First-principles data

At the DFT (r2SCAN) level, Li2CoO2 (space group No. 164) shows a max. atomic moment of 2.58 Bohr magnetons, a saturation magnetisation μ_0M_s of 0.00 T and an energy by which FM order is favored over the best competing order of -1 meV per magnetic atom. At the DFT (r2SCAN) level, CeRu3Si2 (space group No. 66) (remark: the magnetic order is undecided) shows a max. atomic moment of 0.59 Bohr magnetons, a saturation magnetisation μ_0M_s of 0.05 T, an absolute spin polarisation at the Fermi level of 38 % and an energy by which FM order is favored over the best competing order of 4 meV per magnetic atom. At the DFT (r2SCAN) level, 2H-BaCoO3 (remark: the magnetic order is undecided) shows a max. atomic moment of 0.77 Bohr magnetons, a saturation magnetisation μ_0M_s of 0.18 T, an absolute spin polarisation at the Fermi level of 100 % and an energy by which FM order is favored over the best competing order of 3 meV per magnetic atom. In experiments on BaCoO3 (P63/mmc), the ordered moment is 0.53 μB (hexagonal, chains of face-sharing CoO6 octahedra, for Co, neutron powder diffraction). At the r²SCAN+rVV10 level, PbCu(OH)4 (space group No. 7) (remark: the magnetic order is undecided) shows a max. atomic moment of 0.66 Bohr magnetons, a saturation magnetisation μ_0M_s of 0.11 T and an energy by which FM order is favored over the best competing order of 0.0 meV per magnetic atom.